Computed values

1. KFe2Mo2O10H3 in C2/m, no. 12: r2SCAN+U largest altermagnetic splitting 0.11 eV, mean altermagnetic splitting 0.041 eV, lead of the best altermagnetic order over the best other 0.0 meV per magnetic atom
2. TiIBr2 in C2/m: r2SCAN+U+rVV10 energy of formation -1.26 eV/atom
3. Tl3FeCl5 in I422, no. 97: r2SCAN+U+rVV10 net moment 0.00 μB/atom
4. CeCr2B6 in Immm, no. 71, no spin: DFT-PBE volume 9.3 Å³/atom; vs experiment: CeCr2B6 (Immm): volume = 9.40 Å³/atom (diffraction)
5. Ba2TaMoO6 in Fm-3m: DFT-HSE06 net moment 0.00 μB/atom
6. beta-BaZn2As2 in I4/mmm, no. 139: r2SCAN+rVV10 net moment 0.00 μB/atom
7. CuFeSe2 in P-42m, no. 111: DFT-PBE energy of formation -0.24 eV/atom
8. MgCd2S3 in Cmc2_1, no. 36: r2SCAN+rVV10 energy of formation -1.07 eV/atom
9. CsNbB2O6 in Pmn2_1, no. 31: DFT-r2SCAN shear modulus 27 GPa, Young's modulus 71 GPa
10. SrSiF6 in F-43m, no. 216: PBE0 computed least direct gap 10.87 eV, density 3.41 g/cm³, energy above competing phases 38 meV/atom
11. Eu2PI in R-3m, no. 166: r2SCAN+rVV10 computed band gap 0.00 eV
12. RbAuSb in Cmcm, no. 63: DFT-r2SCAN energy of formation -0.52 eV/atom
13. Ca2Hg3Tl3 in Im-3m, no. 229: DFT-r2SCAN density 10.23 g/cm³, energy above competing phases 38 meV/atom, states at Fermi level 0.58 per eV per atom
14. LiNiCoO3 in C2/m: r2SCAN+U largest atomic moment 1.65 μB, magnetisation 0.00 T, lead of parallel spins over the best other order -80 meV per magnetic atom
15. MgNi2Sb in Fm-3m, compare: mixture: RPBE band gap in RPBE 0.00 eV
16. NaScSe2 in R-3m, no. 166: r2SCAN+rVV10 energy of formation -1.85 eV/atom
17. Rb2Te in P6_3/mmc, no. 194: an optimally tuned hybrid (PBE-based) tuned share of exact exchange at short range 40.6 %, spread of the Wannier function that it's tuned on 3.20 Å²
18. Na4CoO4 in P-421c: DFT-PBE net moment 0.00 μB/atom
19. Rb2Pt3Au2 in R-3m, no. 166: DFT-r2SCAN energy of formation -0.07 eV/atom
20. CrThN3 in P4mm, no. 99, transition: Néel: r2SCAN fit to orders Curie-Weiss temperature by the fit to orders -208 K, magnon bandwidth by the fit to orders 177 meV, magnon speed by the fit to orders 55.9 km/s
21. Tl3Al2F9 in R3m, no. 160: DFT-r2SCAN density 6.26 g/cm³, energy above competing phases 23 meV/atom, cohesive energy 4.57 eV/atom
22. TaW3As in P4/nmm, no. 129, no spin: DFT-r2SCAN volume 16.4 Å³/atom
23. half-Heusler YNiSb: r2SCAN+rVV10 net moment 0.00 μB/atom
24. KNaO in P4/nmm, no. 129: DFT-r2SCAN volume 16.1 Å³/atom